First-principles data

CuSn2 in Cmmm, using the CuIn2 cell parameters; LDA; density of states within about 0.2 eV of the Fermi level 0.372 states/eV per atom
ZrTiN2 in P4/mmm, uniaxial ε_[001] = +3%, ε_⊥ = 0; PBEsol; density of states within about 0.2 eV of the Fermi level 0.446 states/eV per atom; mean Fermi velocity 6.938 10⁵ m/s
hcp hafnium metal in P6_3/mmc, ε_[11-20] = +2%, uniaxial; PBEsol; density of states within about 0.2 eV of the Fermi level 0.806 states/eV per atom; mean Fermi velocity 3.951 10⁵ m/s
SnZrTaSe6, two-dimensional structure; PBEsol; density of states within about 0.2 eV of the Fermi level 0.251 states/eV per atom
Ta2WMo2 in I4mm, (001) plane strained biaxially by -1.5%; PBE; density of states within about 0.2 eV of the Fermi level 0.492 states/eV per atom; energy relative to the unstrained cell 10.87 meV/atom; mean in-plane stress, positive in tension -7.023 GPa
MoTiSe4, two-dimensional structure, using the HfTiSe4 cell parameters; AM05; density of states within about 0.2 eV of the Fermi level 0.751 states/eV per atom; spin polarisation near the Fermi level -1.14 %; largest spin moment on one atom 0.177 μB
TiTaSi2 in Pmmm; LDA; density of states within about 0.2 eV of the Fermi level 0.534 states/eV per atom; mean Fermi velocity 5.303 10⁵ m/s; shear modulus (Hill average) 75.90 GPa; Young's modulus (Hill average) 198.4 GPa; Poisson's ratio (Hill average) 0.307; longitudinal speed of sound in a polycrystal 5.791 km/s
Sr2RuSnO6 in I4/m, ε_[100] = -2.4%, uniaxial; PBE (remark: not the ground state); density of states within about 0.2 eV of the Fermi level 0.478 states/eV per atom; spin polarisation near the Fermi level -99.79 %; largest spin moment on one atom 1.405 μB; energy relative to the unstrained cell 4.308 meV/atom; uniaxial stress, positive in tension -3.843 GPa
WGe2 in I4/mmm, +1% biaxial strain in the (100) plane, other dimensions held; PBE; density of states within about 0.2 eV of the Fermi level 0.316 states/eV per atom; mean Fermi velocity 4.603 10⁵ m/s; energy relative to the unstrained cell 3.868 meV/atom; mean in-plane stress, positive in tension 3.957 GPa
Li2AuSn in F-43m, (111) plane strained biaxially by -2.4%; PBEsol; density of states within about 0.2 eV of the Fermi level 0.242 states/eV per atom; mean Fermi velocity 10.57 10⁵ m/s; energy relative to the unstrained cell 9.803 meV/atom; mean in-plane stress, positive in tension -3.825 GPa
NbSSe, sheet, +1.5% biaxial strain in its plane; LDA; density of states within about 0.2 eV of the Fermi level 0.920 states/eV per atom; energy relative to the unstrained cell 6.012 meV/atom; mean in-plane stress, positive in tension 2.014 N/m
TiReS4, two-dimensional structure; LDA; density of states within about 0.2 eV of the Fermi level 0.316 states/eV per atom
hcp Y in P63/mmc; PBE; density of states within about 0.2 eV of the Fermi level 1.960 states/eV per atom; mean Fermi velocity 2.617 10⁵ m/s
Mn2NiAu in P4/mmm; vdW-DF2; density of states within about 0.2 eV of the Fermi level 0.692 states/eV per atom; mean Fermi velocity 4.156 10⁵ m/s; spin polarisation near the Fermi level -54.32 %; largest spin moment on one atom 3.703 μB
PtPdNi2Ge4 in Pm, ε_[001] = -1%, uniaxial; r2SCAN; density of states within about 0.2 eV of the Fermi level 0.277 states/eV per atom
SnSi3C2Ge2 in Pmm2, (001) plane strained biaxially by +1%; GFN1-xTB (tight binding) (remark: doubtful: it relaxed to a cell whose proportions differ from the given one's by over 8%); density of states within about 0.2 eV of the Fermi level 0.204 states/eV per atom; energy relative to the unstrained cell 1.678 meV/atom; mean in-plane stress, positive in tension 1.624 GPa
TiZrC2 in R-3m; LDA; density of states within about 0.2 eV of the Fermi level 0.158 states/eV per atom; mean Fermi velocity 5.379 10⁵ m/s
PbSiSb2 in R3m; LAK; density of states within about 0.2 eV of the Fermi level 0.230 states/eV per atom; mean Fermi velocity 5.103 10⁵ m/s
Pt3Ni3Sn2 in P-4m2, using the Pt3Ni3Pb2 cell parameters; LDA (remark: doubtful); density of states within about 0.2 eV of the Fermi level 0.406 states/eV per atom
In3AlP3Bi in Amm2; PBE; density of states within about 0.2 eV of the Fermi level 0.201 states/eV per atom
Ta3MoC4 in Pm-3m; LDA; density of states within about 0.2 eV of the Fermi level 0.413 states/eV per atom
europium(II) telluride in Fm-3m; revPBE+U (remark: doubtful); density of states within about 0.2 eV of the Fermi level 0.037 states/eV per atom; spin polarisation near the Fermi level 99.75 %
HfFe2 in Fd-3m, no spin; PBEsol; density of states within about 0.2 eV of the Fermi level 1.653 states/eV per atom; energy relative to the ferromagnetic start 109.7 meV per Fe atom
PdPtSi2 in Pmn2_1, (001) plane strained biaxially by +2%; r2SCAN; density of states within about 0.2 eV of the Fermi level 0.231 states/eV per atom; energy relative to the unstrained cell 8.730 meV/atom; mean in-plane stress, positive in tension 4.730 GPa
CuIn2Sn2 in C2/c, (100) plane strained biaxially by -1%; PBEsol; density of states within about 0.2 eV of the Fermi level 0.387 states/eV per atom; mean in-plane stress, positive in tension -1.158 GPa
nickel; LDA; density of states within about 0.2 eV of the Fermi level 1.601 states/eV per atom; mean Fermi velocity 2.960 10⁵ m/s; spin polarisation near the Fermi level -79.43 %; largest spin moment on one atom 0.653 μB [measured: ordered moment 0.62 μB (for Ni, neutron scattering)]
mercurous oxide in Pn-3m, using the Ag2O cell parameters; WC; density of states within about 0.2 eV of the Fermi level 0.211 states/eV per atom
NbMoN2 in P-3m1; LDA; density of states within about 0.2 eV of the Fermi level 0.378 states/eV per atom; mean Fermi velocity 6.191 10⁵ m/s
Ti2PdCu in Pmm2, using the Ti2PdAu cell parameters; LDA; density of states within about 0.2 eV of the Fermi level 1.127 states/eV per atom; mean Fermi velocity 2.410 10⁵ m/s
Sn4C3Ge in P3m1; LDA; density of states within about 0.2 eV of the Fermi level 0.233 states/eV per atom
HfCrN2 in P-6m2; PBEsol (remark: doubtful); density of states within about 0.2 eV of the Fermi level 0.412 states/eV per atom
Hf2ZrTiSi4 in Pm; PBE; density of states within about 0.2 eV of the Fermi level 0.273 states/eV per atom